Simulation summary

Task: estimate the DFT (r2SCAN) result for ScMn3S4 (Pm-3m) (remark: not the ground state).
Answer: magnetization M 1.75 μ_B/atom

Q: What does DFT (r2SCAN) give for the (110) surface of Co2Fe (C2/m, #12) (3.4 Å film)?
A: The magnetization M is 2.34 μ_B/atom.

Task: estimate the DFT (r2SCAN) result for the (110) surface of MnCs2Cl6 (Fm-3m, #225) (10.7 Å film).
Answer: magnetization M 0.33 μ_B/atom

Q: What does DFT (r2SCAN) give for AgCo (P-3m1, #164)?
A: The magnetization M is 0.94 μ_B/atom.

Task: estimate the DFT (PBEsol) result for the (010) surface of BiMnS2Cl (Pnma, #62) (7.7 Å film) (remark: not the ground state).
Answer: magnetization M 1.00 μ_B/atom

Q: What does optB86b-vdW give for Ni2AuCu (P4mm)?
A: The magnetization M is 0.20 μ_B/atom.

Task: estimate the DFT (PBEsol) result for ordered Ta0.5Nb0.5Co2Al (P4/mmm, #123).
Answer: magnetization M 0.50 μ_B/atom

Task: estimate the hybrid DFT (HSE06) result for the (100) surface of Mn2CoNi (I-4m2) (7.0 Å film).
Answer: magnetization M 2.67 μ_B/atom

Q: What does DFT (PBEsol) give for the (110) surface of GaNiCoTi (F-43m, #216) (6.1 Å film)?
A: The magnetization M is 0.00 μ_B/atom.

Q: What does DFT (PBEsol) give for Al4PtCo3 (R3, #146)?
A: The magnetization M is 0.09 μ_B/atom.

Q: What does EV93 give for the (101) surface of Gd2O2Te (I4/mmm) (11.2 Å film)?
A: The magnetization M is 2.80 μ_B/atom.

Q: What does DFT (r2SCAN) give for the (100) surface of Pd3Pt2Fe4 (C2/m, #12) (8.0 Å film)?
A: The magnetization M is 1.66 μ_B/atom.

Q: What does DFT (PBEsol) give for Ni2Ru3Fe3Co8 (Fmm2, #42)?
A: The magnetization M is 0.84 μ_B/atom.

Task: estimate the HSE12 result for the (100) surface of TbNi2B2C (I4/mmm) (5.2 Å film).
Answer: magnetization M 1.06 μ_B/atom

Q: What does hybrid DFT (HSE06) give for FeNb2B2 (P4/mbm, #127)?
A: The magnetization M is 0.48 μ_B/atom.

Task: estimate the DFT (r2SCAN) result for a (110) slab of Al5Ni (about 8 Å thick, with Co for the outermost Al).
Answer: magnetization M 0.63 μ_B/atom

Task: estimate the r2SCAN+rVV10 result for SnFeMn2 (F-43m, #216).
Answer: magnetization M 2.28 μ_B/atom
Experimentally, SnFeMn2 (alloy, P63/mmc) has a saturation moment per atom of 1.045 μB (5 K, neutron powder diffraction).

Task: estimate the DFT (PBEsol) result for the (11-20) surface of AlRuLa2O6 (R-3, #148) (11.1 Å film).
Answer: magnetization M 0.10 μ_B/atom

Task: estimate the DFT (LDA) result for GaFe2Ti (Fm-3m, #225).
Answer: magnetization M 0.21 μ_B/atom

Q: What does DFT (LDA) give for the (100) surface of RhIr2Fe (I4/mmm, #139) (5.7 Å film)?
A: The magnetization M is 0.78 μ_B/atom.

Task: estimate the DFT (r2SCAN) result for the (10-11) surface of Rh4FeSi2 (R-3m, #166) (3.5 Å film).
Answer: magnetization M 0.71 μ_B/atom

Task: estimate the hybrid DFT (HSE06) result for Ni4Fe5Mn (P4mm, #99).
Answer: magnetization M 2.08 μ_B/atom

Task: estimate the DFT (PBEsol) result for a (100) film of SrIrNiSb2 (about 11 Å thick (on the ordered crystal's own axes), with Co for the outermost Ir).
Answer: magnetization M 0.06 μ_B/atom

Q: What does DFT (r2SCAN) give for Ru3Sr2O8 (C2/m, #12)?
A: The magnetization M is 0.46 μ_B/atom.